Computed values

[rigid-ion Morse (force field)] β-quartz GeO2, under an applied pressure of 8 GPa: volume = 16.0 Å³ per atom [expt.: GeO2 (P42/mnm) at ambient pressure: volume 9.23 Å³/atom (diffraction)]
[MACE-MPA-0 (machine-learned potential)] VO2(B) [C2/m], -3% uniaxial strain along [100]: volume = 11.9 Å³ per atom [expt.: unstrained VO2 (C2/m): volume 11.42 Å³/atom (diffraction)]
[MACE-MPA-0 (machine-learned potential)] Cu2SnGeO4 [P-3m1]: volume = 13.7 Å³ per atom
[GFN1-xTB (tight binding)] Ti2V2CN [C2/m], +1% (001) biaxial strain: volume = 11.2 Å³ per atom
[MACE-MPA-0 (machine-learned potential)] PtNi3GeSi3 [Pm], -2.4% (001) biaxial strain: volume = 13.0 Å³ per atom
[GGA-PBEsol] Tl2TeO3 [C2/m]: volume = 20.9 Å³ per atom [expt.: Tl2TeO3 (Pban): volume 20.17 Å³/atom (298 K, diffraction)]
[GGA-PBEsol] LiVO2 [R-3m], uniaxial [0001] strain of -1%: volume = 8.2 Å³ per atom
[GGA-PBEsol] Zn3CdSnSiO8 [R3m]: volume = 11.2 Å³ per atom
[PET-OMAD-S (machine-learned potential)] In4PSb3 [P3m1]: volume = 32.2 Å³ per atom
[GGA-PBEsol] WPN3 [Amm2], -1% (010) biaxial strain: volume = 13.2 Å³ per atom
[GGA-PBE] KYS2 [R-3m], uniaxial [1-100] strain of +3%: volume = 26.6 Å³ per atom [expt.: unstrained KYS2 (R-3m): volume 25.54 Å³/atom (293 K, diffraction)]
[PBE+U] SrSmCoO4 [Cmcm]: volume = 12.4 Å³ per atom
[Stillinger-Weber (force field)] CdZnS2 [P63mc], +2% biaxial strain in the (10-10) plane: volume = 22.7 Å³ per atom
[MACE-MPA-0 (machine-learned potential)] Al2GaP2As [P3m1]: volume = 21.6 Å³ per atom
[GGA-PBE] Ge3Si5C4 [Pm], under an applied pressure of 15 GPa: volume = 12.4 Å³ per atom
[GGA-PBEsol] LuScNi4O8 [C2/m]: volume = 10.7 Å³ per atom
[GGA-PBEsol] InBAs2 [P-4m2]: volume = 20.1 Å³ per atom
[GGA-PBEsol] Na2TaBiO6 [P4/mmm], +1% uniaxial strain along [100]: volume = 13.7 Å³ per atom
[GGA-PBE] CoNi3Sn4 [R3]: volume = 16.3 Å³ per atom
[PBE+U] RbIn2CoF10 [Pmma]: volume = 14.9 Å³ per atom
[rev-vdW-DF2] ZrMoSe3Te [P3m1], -1.6% (0001) biaxial strain: volume = 23.0 Å³ per atom
[GGA-PBEsol] Ta3NbC2 [Cm]: volume = 13.7 Å³ per atom
[GGA-PBEsol] Nb2VN3 [C2/m]: volume = 9.8 Å³ per atom
[LDA] In3GaN3As [Pm], uniaxial [100] strain of -2.4%: volume = 16.6 Å³ per atom